According to PBEsol, BaAg2SnS4 (space group I222, no. 23) (-0.5% biaxial strain in the (001) plane) has a volume per atom of 24 Å³ per atom. Measurements on unstrained BaAg2SnS4 (I222) find a volume of 24.78 Å³/atom (diffraction).
According to SevenNet-0 (machine-learned potential), Co2NiSi6 (space group P-3m1, no. 164) (at 16 GPa) has a volume per atom of 12 Å³ per atom.